When Pb substituting for In (next to 1 As and 3 P) in In3Al2P2As3 (space group Cm) (1 in 9) is calculated with PBE, the cell parameter a is 7.256 angstrom, the cell parameter along the b axis is 4.189 angstrom, the cell length c is 17.40 angstrom, the average of the 4 shortest interatomic distances from the doping site is 2.733 angstrom and the relative variation of the volume per atom is 1.756 %. We ran PBE on CoCu2 (space group I4/mmm, no. 139) and found that its cell parameter a is 2.493 angstrom, its cell length c is 11.23 angstrom, its mass density is 8.849 g/cm3, its mean nearest-neighbor separation is 2.493 angstrom and its shortest interatomic distance is 2.493 angstrom. When 4H-germanium is calculated with PBEsol, the cell parameter a is 4.009 angstrom and the cell length c is 13.13 angstrom. In the lab, it shows a = 3.99, c = 13.107 Å (4-layer polytype, powder X-ray diffraction refinement). When a substitutional Br impurity at the I site in wurtzite lithium iodide (1 in 18) is calculated with PBE, the cell parameter a is 4.554 angstrom, the cell length c is 7.378 angstrom, the average of the 4 shortest interatomic distances from the doping site is 2.601 angstrom and the relative variation of the volume per atom is -1.382 %. When MgZn3O4 (space group Cmc2_1, no. 36) is calculated with r2SCAN, the cell parameter a is 6.491 angstrom, the cell parameter along the b axis is 11.24 angstrom, the cell length c is 5.199 angstrom, the mass density is 4.982 g/cm3, the mean nearest-neighbor separation is 1.967 angstrom and the mean Zn–neighbor distance (4 nearest neighbors) is 1.979 angstrom. When wurtzite AlP (space group P63mc) is calculated with PBEsol, the cell parameter a is 3.862 angstrom, the cell length c is 6.339 angstrom, the mass density is 2.351 g/cm3, the mean nearest-neighbor separation is 2.367 angstrom and the shortest interatomic distance is 2.367 angstrom. Experimentally, AlP (cubic, F-43m) has a density of 2.4 g/cm³ (300 K). When beta-tin(IV) nitride is calculated with PBEsol, the cell parameter a is 8.830 angstrom, the cell length c is 3.434 angstrom, the mass density is 5.904 g/cm3, the mean nearest-neighbor separation is 2.029 angstrom and the shortest interatomic distance is 2.024 angstrom. Experiment gives Sn3N4 (γ, spinel, Fd-3m) a density of 7.42 g/cm³. We ran PBEsol on Rb4MoS4 (space group P-43m, no. 215) and found that its cell parameter a is 6.605 angstrom. We ran PBEsol on MgPbO3 (space group R3c, no. 161) and found that its cell parameter a is 5.407 angstrom and its cell length c is 14.36 angstrom. When a substitutional C impurity at the N site in chromium mononitride (space group I4/mmm, no. 139) (1 in 16) is calculated with PBEsol, the cell parameter a is 2.878 angstrom, the cell length c is 4.063 angstrom, the average of the 6 shortest interatomic distances from the doping site is 1.989 angstrom and the relative variation of the volume per atom is -0.326 %. When a substitutional Pb impurity at the Sb site (site 1 of 3) in BiSb3Se4Te2 (space group P1, no. 1) (1 in 9) is calculated with PBE+D3(BJ), the cell parameter a is 4.146 angstrom, the cell parameter along the b axis is 7.174 angstrom, the cell length c is 9.892 angstrom, the average of the 3 shortest interatomic distances from the doping site is 2.944 angstrom and the relative variation of the volume per atom is -0.151 %. When Sc2VN3 (space group P-3m1, no. 164) is calculated with LDA, the cell parameter a is 3.029 angstrom, the cell length c is 7.433 angstrom, the mass density is 5.141 g/cm3, the mean nearest-neighbor separation is 2.126 angstrom and the shortest interatomic distance is 2.074 angstrom. When SbTe (space group P-3m1, no. 164) is calculated with PBE+D3(BJ), the cell parameter a is 4.295 angstrom and the cell length c is 23.33 angstrom. When SbTe (P-3m1) is measured, a = 4.26, c = 23.9 Å (BiSe type). We ran PBEsol on Cd substituting for Al in Ga3AlO6 (space group R3) (1 in 4) and found that its cell parameter a is 5.003 angstrom, its cell length c is 13.48 angstrom, its average of the 6 shortest interatomic distances from the doping site is 2.187 angstrom and its relative variation of the volume per atom is 3.339 %. When SiGe3C4 (space group P-43m) is calculated with r2SCAN, the cell parameter a is 4.516 angstrom. When Ag substituting for Mn in MnTiO3 (space group R3c) (1 in 8) is calculated with PBEsol, the cell parameter a is 5.117 angstrom, the cell length c is 13.83 angstrom, the average of the 6 shortest interatomic distances from the doping site is 2.381 angstrom and the relative variation of the volume per atom is 0.781 %.